Calculated properties

CuMgO2 [P4/mmm]
functional: MACE-MPA-0 (machine-learned potential)
energy of formation: -1.50 eV per atom

FeGaSi [F-43m]
functional: PBEsol+SOC
density of states within about 0.2 eV of the Fermi level: 0.783 states/eV per atom

Mg2SiTe4 [I-42m]
functional: r²SCAN+D4
volume: 34.1 Å³ per atom

GeMgN2 [R-3m]
functional: DFT (PBEsol)
lowest optical phonon at the zone centre (negative if imaginary): 120.9 cm⁻¹

Cu3PSe4 [P-43m], -0.5% biaxial strain in the (001) plane
functional: DFT (r2SCAN)
calculated band gap: 0.00 eV
experimental value: unstrained Cu3PSe4 (Pmn21): band gap 1.4 eV (powder, 295 K, diffuse reflectance)

Al3CuPt4 [P4/mmm], on the lattice of Ni4CuAl3
functional: TM
calculated band gap: 0.00 eV

HfZrTiS6 [Cm], +2.4% uniaxial strain along [010], other dimensions held
functional: r²SCAN+D3(BJ)
energy relative to the unstrained cell: 5.501 meV/atom
uniaxial stress, positive in tension: 3.358 GPa

SrGaN [P4/nmm], -1% uniaxial strain along [100]
functional: optB88-vdW
volume: 19.1 Å³ per atom

GeSiC2 [R3m], at 5 GPa
functional: r²SCAN+D3(BJ)
volume: 11.3 Å³ per atom

tetragonal C2Sr, +2.4% biaxial strain in the (110) plane, other dimensions held
functional: DFT (PBEsol)
energy relative to the unstrained cell: 7.999 meV/atom
mean in-plane stress, positive in tension: 3.356 GPa

Ge2NiSrZn [I4mm]
functional: DFT (PBEsol)
density of states within about 0.2 eV of the Fermi level: 0.459 states/eV per atom
shear modulus (Hill average): 32.82 GPa
Young's modulus (Hill average): 86.14 GPa
elastic constant C11: 111.9 GPa
elastic constant C12: 53.37 GPa
elastic constant C13: 59.57 GPa

CLaN2O2Y [P3m1]
functional: DFT (r2SCAN)
volume: 15.3 Å³ per atom